Computed values

CsRb2ScP2O8 (P-3m1) by r2SCAN+D3(BJ)-ATM → volume per atom 15.3 Å^3/atom
Ir2RhAl3 (Cmmm) by DFT-r2SCAN → volume per atom 13.3 Å^3/atom
Ga2AlAs3 (P3m1), +2.4% (0001) biaxial strain by DFT-PBEsol (remark: without LO-TO splitting) → highest-frequency Γ mode without LO–TO splitting 364 cm-1
LaSeO3Cl (P21/m) by DFT (LDA) → calculated band gap 4.64 eV
tellurium (P3121), uniaxial strain ε = +0.5% along [0001] by PBEsol+D3 (remark: doubtful: it relaxed to a cell whose proportions differ from the given one's by over 8%) → E_strained − E_unstrained 0.183 meV per atom, σ_uniaxial (tensile > 0) 0.276 GPa
BaSrCu (I4mm) by r2SCAN+rVV10 → density of states within about 0.2 eV of the Fermi energy 0.971 states/eV per atom, Fermi-surface average of vF 3.640 10⁵ m/s
LaPtSn (P-6m2) by HSEsol → volume per atom 24.0 Å^3/atom; vs experiment: LaPtSn (Pnma): volume 23.63 Å³/atom (diffraction)
ReRh2 (Cmcm), -2% biaxial strain in the (010) plane by DFT-HSE06 → density of states within about 0.2 eV of the Fermi energy 0.429 states/eV per atom, E_strained − E_unstrained 25.97 meV per atom, mean in-plane normal stress in the tension-positive convention -15.83 GPa
Y2Ga2AlSb5 (R3m) by DFT-HSE06 → volume per atom 33.8 Å^3/atom
In3N2P (P3m1), +3% uniaxial strain along [11-20] by DFT-r2SCAN (remark: without LO-TO splitting) → highest-frequency Γ mode without LO–TO splitting 546 cm-1
zinc-blende ZnTe by AFQMC → volume per atom 28.2 Å^3/atom; vs experiment: volume 28.22 Å³/atom (diffraction)
WMoS4 (P-6m2) by vdW-DF3-opt2 → calculated minimum direct energy gap 1.520 eV; vs experiment: Mo0.5W0.5S2 (alloy, P63/mmc): smallest direct gap 1.86 eV (300 K, A exciton transition energy, exciton binding not added)
AuCu4Sb (F-43m) by HSEsol → softest optical mode frequency at q = 0 (negative if unstable) 23.96 cm-1
Au5AgAl (P4/mmm) by r2SCAN+rVV10 (remark: doubtful: it includes the strain energy of another functional's geometry) → ΔEf -0.16 eV per atom
La4SnSe3 (I4/mmm), uniaxial strain ε = +0.8% along [100] by SG4 → density of states within about 0.2 eV of the Fermi energy 0.441 states/eV per atom, E_strained − E_unstrained 0.900 meV per atom, σ_uniaxial (tensile > 0) 1.269 GPa
BaCu3O4 (Cmmm) by DFT-PBEsol (remark: without LO-TO splitting) → highest-frequency Γ mode without LO–TO splitting 553 cm-1
Li2CdSnBr6 (R3), -0.75% (10-10) biaxial strain by rev-vdW-DF2 → volume per atom 27.5 Å^3/atom
SrInSiH (P3m1) by MACE-MPA-0 (machine-learned potential) → incompressibility 52 GPa
InGaAl2Sb4 (Amm2) by DFT (LDA) → calculated minimum direct energy gap 0.158 eV
lithium hydride (R3m), -1.5% (0001) biaxial strain by rev-vdW-DF2 → calculated minimum direct energy gap 3.429 eV
YAlCO (P63mc) by DFT-HSE06 → ΔEf -1.78 eV per atom
Ru3Al5 (P2/m) by PET-MAD-S 1.6 (machine-learned potential) → G_Hill 53.69 GPa, E_VRH 141.2 GPa, Poisson's ratio (Hill) 0.315, longitudinal sound speed in the polycrystalline material 5.788 km/s, polycrystalline shear wave velocity 3.010 km/s, elastic-constant Debye temperature TD 403.6 K
Fr2AgSbBr2Cl4 (I4/mmm) by TM → me* 0.34 m₀
MgCu2SnSe3Te (Cm) by HSEsol+SOC → calculated band gap 0.85 eV
zinc tantalate (C2) by DFT-r2SCAN → volume per atom 12.4 Å^3/atom; vs experiment: ZnTa2O6 (Pbcn): volume 11.32 Å³/atom (diffraction)
LiZrPdGa (F-43m) by SOGGA → incompressibility 129 GPa
K3Co2BiO6 (C2/m) by SevenNet-l3i5 (machine-learned potential) (remark: not the ground state) → volume per atom 14.4 Å^3/atom
Al3As2Sb (P3m1), -1% (0001) biaxial strain by PET-MAD-S 1.6 (machine-learned potential) → volume per atom 24.7 Å^3/atom
CoAg4Sn (C2/m) by DFT-PBEsol → volume per atom 16.5 Å^3/atom
potassium aluminate (P41212) by DFT-PBEsol (remark: without LO-TO splitting) → highest-frequency Γ mode without LO–TO splitting 890 cm-1
TiMoSe4 (P-6m2) by PBEsol+SOC → density of states within about 0.2 eV of the Fermi energy 0.270 states/eV per atom
chalcopyrite cadmium germanium arsenide by DFT-r2SCAN → volume per atom 25.3 Å^3/atom